First-principles data

| crystal | space group | case | functional | remark | result | experimental value |
|---|---|---|---|---|---|---|
| Cs₂BaCd₂O₄ | C2/m, monoclinic | - | r2SCAN meta-GGA | - | atomic volume 22.6 Å^3/atom | - |
| HBiS2 | C2/m | - | r2SCAN+D3(BJ) | - | relative permittivity εr (electronic contribution, averaged over directions) 9.432; directionally averaged long-wavelength refractive index 3.071 | - |
| HfTeCl₂ | R3m, rhombohedral | - | rev-vdW-DF2 | - | atomic volume 22.5 Å^3/atom | - |
| HfAuCuIn | F-43m, cubic | using the HfPdCuIn cell parameters | r2SCAN meta-GGA | - | electrical resistivity at 300 K 19.3 uOhm cm | - |
| zinc-blende InN | - | at 5 GPa | AM05 | without LO-TO splitting | highest optical phonon frequency at Γ 473 cm^-1 | InN (F-43m): highest zone-centre phonon = 457 cm⁻¹ (film, Raman scattering) |
| Al₂STe₂ | Imm2, orthorhombic | using the Ga₂STe₂ cell parameters | HSE06 hybrid DFT | - | calculated Eg^dir 3.424 eV | - |
| ScHfN | P-6m2, hexagonal | - | r2SCAN-L | - | density of states within about 0.2 eV of the Fermi energy 0.396 states/eV per atom | - |
| Ge₂S₃Se | P1, triclinic | - | r2SCAN meta-GGA | - | calculated energy band gap 2.02 eV | - |